DFT results

Q: What does r²SCAN+rVV10 give for CdAl3SiN5 (space group P21)?
A: The volume is 10.9 A^3/atom.

Task: estimate the r²SCAN result for NaLaSn$_2$(P$_2$S$_6$)$_2$ (space group P1, #1).
Answer: mass per unit volume 3.22 g/cm^3, energy above the lowest-energy combination of other phases 8 meV/atom and atomisation energy per atom 3.80 eV per atom

Task: estimate the r²SCAN, from the optical spectrum result for Na5Ca3Pd (space group P-62m).
Answer: plasma frequency ω$_p$ of the free electrons 3.74 eV

Task: estimate the r²SCAN result for Pb$_2$Sb$_2$O$_7$ (space group P3$_1$21, #152).
Answer: volume 14.0 A^3/atom
Experiment gives Pb2Sb2O7 (Fd-3m) a volume of 12.78 Å³/atom (diffraction).

Task: estimate the r²SCAN with the gap of HSE06, with independent particles result for Y$_2$TaReB$_8$ (space group Pmc2$_1$, #26).
Answer: imaginary refractive index k of the film at 365 nm 2.43 and n (film, λ = 365 nm) 3.14

Task: estimate the r²SCAN result for LiAg3 (space group Pm-3m).
Answer: heat of formation -0.11 eV per atom

Q: What does Meep, on r²SCAN+rVV10 with the gap of HSE06 give for Pb4HfSn3O12 (space group R3)?
A: The wire-grid PER at 193 nm is 47.3 dB and the optical transmission through the wire-grid polarizer (WGP) at 193 nm is 28 %.

Task: estimate the r²SCAN result for the (201) surface of Mg10N (space group C2/m).
Answer: E$_{vac}$ − E$_F$ 3.70 eV

Task: estimate the r²SCAN result for Al$_2$BC (space group R3m, #160) (without spin polarization).
Answer: mass per unit volume 2.95 g/cm^3, atomisation energy per atom 5.09 eV per atom and N(E$_F$) 0.199 per eV per atom

Task: estimate the ensemble Monte Carlo (on r²SCAN's valleys corrected by HSE06) result for SiS$_2$ (space group P-4m2, #115) (bands: hse06, direction: fastest, kelvin: 300, field: 100, length: 50).
Answer: electron peak velocity v$_{peak}$ 1.70 10⁷ cm/s, applied field needed to bring electrons to 90% of their highest drift velocity 150 kV/cm, (v$_{peak}$ − v$_d$(2E_peak))/v$_{peak}$ for electrons 13 %, electron drift velocity under an applied field of 100 kV/cm 1.27 10⁷ cm/s, average energy per electron in an electric field of 100 kV/cm 0.071 eV and average electron velocity over the first 50 nm at 100 kV/cm 1.20 10⁷ cm/s

Q: What does r²SCAN give for Rb3KBa4Ti4Nb4O24 (space group Cm)?
A: The volume is 13.3 A^3/atom.

Task: estimate the r²SCAN+rVV10 result for InSiTe$_3$ (space group P-31m, #162).
Answer: shear modulus μ 16 GPa and Young's modulus 40 GPa